Computed values

| Formula | Space group | Case | experiment | Method | net spin moment [Bohr magnetons per atom] |
|---|---|---|---|---|---|
| Fe3Sn | P63/mmc | +1% uniaxial strain along [1-100], other dimensions held | unstrained Fe3Sn (P63/mmc): saturation moment per atom = 1.7 μB (single crystal, 2 K, SQUID magnetometry) | AM05 | 1.7 |